First-principles data

- Hf1 Mo1 Si4 Ti2 (Pmm2): MACE-MPA-0 (machine-learned potential) lowest zone-centre optic mode frequency (negative when imaginary) -67.96 cm-1
- LuBi2O4Cl (P4/mmm): DFT (PBE) elastic tensor component C13 25.09 GPa, elastic tensor component C33 80.35 GPa, elastic tensor component C44 17.16 GPa, Poisson's ratio (Voigt–Reuss–Hill average) 0.283, longitudinal wave speed cL in a polycrystal 3.709 km/s, polycrystalline transverse sound velocity 2.041 km/s
- Nb2 O8 Ti1 W1 (Pm), -1% [001] uniaxial strain: DFT (PBEsol) lattice parameter a 4.868 angstrom, b lattice parameter 2.871 angstrom, cell parameter along the c axis 9.593 angstrom, density 6.758 g cm⁻³, average nearest-neighbor distance 1.979 angstrom, minimum distance from W to its nearest neighbors 1.951 angstrom
- Ba1 O6 Ru1 Sr1 Ti1 (P4mm), biaxially strained by -2.25% in the (110) plane: DFT (PBE) volume 12.3 Å^3/atom
- ordered CuGa0.5Al0.5Se2 (I-4): PET-OMat-S (machine-learned potential) volume 22.4 Å^3/atom
- Al5 Mg1 (P2/m): DFT (PBE) average nearest-neighbor distance at the 12-coordinate Mg site 2.927 angstrom
- chalcopyrite-type LiPN2, biaxially strained by -0.5% in the (001) plane: DFT (PBE) lowest zone-centre optic mode frequency (negative when imaginary) 317.6 cm-1
- PbHgSeTe (P3m1): DFT (r2SCAN) (remark: without LO-TO splitting) highest phonon wavenumber at q = 0 (without LO–TO splitting) 150 cm-1
- As2 Ga3 P1 (Cc), biaxially strained by +1.5% in the (010) plane: DFT (PBEsol) electron effective mass 0.04 m0
- Sn5STe4 (I4/mmm): PET-OMat-S (machine-learned potential) formation enthalpy -0.29 eV per atom
- As2 Ni1 (Fm-3m), +0.5% [110] uniaxial strain: MACE-MPA-0 (machine-learned potential) volume 17.1 Å^3/atom [experiment: unstrained As2 Ni1 (Pnnm): volume 16.29 Å³/atom (diffraction)]
- CdI2-type HfSe2, biaxially strained by -2% in the (0001) plane: PBE0 (remark: doubtful: the step to a band edge, which was taken from another method's bands, may not hold here) theoretical energy gap 1.26 eV [experiment: unstrained HfSe2 (P-3m1): band gap 1.13 eV]
- TiSSe, sheet, on the lattice of ZrSSe: DFT (PBEsol) CBM depth below vacuum 5.48 eV
- Pb3 S1 Se1 Te1 (P3m1): GLLB-SC theoretical smallest valence-to-conduction band gap at the same k-point 0.884 eV
- C1 Hf1 N1 Nb1 (P4/mmm): DFT (r2SCAN) formation enthalpy -1.33 eV per atom
- ordered In0.5Ga0.25Al0.25P (P1), Cm-type order, 46% pairs of dissimilar atoms: DFT (PBEsol) volume 22.7 Å^3/atom